TiNbRu2 (space group P4/mmm) by PBE -> lattice constant a 3.090 Å, lattice constant c 6.381 Å, density 9.345 g/cm³, mean distance to the nearest neighbour 2.681 Å, shortest distance between two atoms 2.656 Å
monoclinic ordered Ge1.5Si1.5N4 (space group C2, #5), Sb substitutional on Ge (site 1 of 2), 1 in every 6 substituted by PBEsol -> lattice constant a 9.426 Å, lattice constant b 6.723 Å, lattice constant c 6.611 Å, mean distance from the doped site to its 4 nearest neighbours 2.087 Å, change in volume per atom 3.592 %
monoclinic Sb2SeSTe (space group P2/m, #10), Hg substitutional on Sb (next to 2 S, 1 Se and 3 Te), dopant: Hg, 25% by PBE+D3(BJ) -> lattice constant a 6.874 Å, lattice constant b 4.041 Å, lattice constant c 9.677 Å, mean distance from the doped site to its 6 nearest neighbours 2.984 Å, change in volume per atom -2.472 %
B2SbAs (space group P-4m2) by PBEsol -> lattice constant a 3.529 Å, lattice constant c 5.012 Å
trigonal Ti2SSe2Te (space group P3m1, #156), Nb substitutional on Ti (next to 3 Se and 3 Te), 1 in every 8 substituted by rev-vdW-DF2 -> lattice constant a 3.476 Å, lattice constant c 12.89 Å, mean distance from the doped site to its 6 nearest neighbours 2.686 Å, change in volume per atom -0.118 %
orthorhombic Mg2ZnO3 (space group Immm, #71) by PBE -> lattice constant a 3.031 Å, lattice constant b 4.277 Å, lattice constant c 9.077 Å, density 4.573 g/cm³, mean distance to the nearest neighbour 2.125 Å, shortest distance between two atoms 2.119 Å
monoclinic Mg4SSe2Te (space group Cm, #8) by r2SCAN -> lattice constant a 14.04 Å, lattice constant b 4.245 Å, lattice constant c 7.340 Å
monoclinic WMoS2Se2 (space group Cm, #8), Sb substitutional on S (next to 1 Mo and 2 W), 1 in every 12 substituted by r2SCAN+D3(BJ) -> lattice constant a 12.76 Å, lattice constant b 3.258 Å, lattice constant c 5.643 Å, mean distance from the doped site to its 3 nearest neighbours 2.712 Å, change in volume per atom 1.162 %
wurtzite AlN (space group P63mc, #186), ε_biaxial = -0.5%, strain plane (0001) by PBEsol -> lattice constant a 3.098 Å, lattice constant c 4.998 Å [observed: unstrained AlN (P63mc): a = 3.112, c = 4.98 Å]
cubic Ti2C by PBE -> lattice constant a 8.634 Å, density 4.448 g/cm³, mean distance to the nearest neighbour 2.106 Å, shortest distance between two atoms 2.106 Å [observed: a = 8.6 Å (ordered carbon vacancies, 33 at.% C)]
Ge5SiN8 (space group I-4), S substituting for N (next to 3 Ge), 6.25% S by PBEsol -> lattice constant a 6.930 Å, lattice constant c 6.728 Å, mean distance from the doped site to its 3 nearest neighbours 2.259 Å, change in volume per atom 4.836 %
InAlPAs (space group P3m1) by PBE -> lattice constant a 4.108 Å, lattice constant c 6.793 Å
cubic NiCuSi (space group F-43m, #216), Zn substitutional on Cu, 1 in every 8 substituted by PBEsol -> lattice constant a 5.380 Å, mean distance from the doped site to its 4 nearest neighbours 2.331 Å, change in volume per atom 0.571 %
B33 ZrNi (space group Cmcm, #63) by PBE -> lattice constant a 3.298 Å, lattice constant b 10.00 Å, lattice constant c 4.075 Å, density 7.411 g/cm³, mean distance to the nearest neighbour 2.655 Å, shortest distance between two atoms 2.629 Å [observed: a = 3.268, b = 9.937, c = 4.101 Å (diffraction, on the paper's own axes)]
tetragonal SrSnP (space group P4/nmm, #129) by PBEsol -> lattice constant a 4.325 Å, lattice constant c 8.890 Å, density 4.740 g/cm³, mean distance to the nearest neighbour 2.644 Å, shortest distance between two atoms 2.458 Å [observed: a = 4.345, c = 8.942 Å (NbCrN type)]
monoclinic CuP2 (space group P21/c, #14) by PBEsol -> lattice constant a 5.742 Å, lattice constant b 4.764 Å, lattice constant c 7.437 Å, density 4.444 g/cm³, mean distance to the nearest neighbour 2.210 Å, β of the conventional cell 112.8 ° [observed: a = 5.8, b = 4.806, c = 7.526 Å (X-ray diffraction, on the paper's own axes), density = 4.2 g/cm³]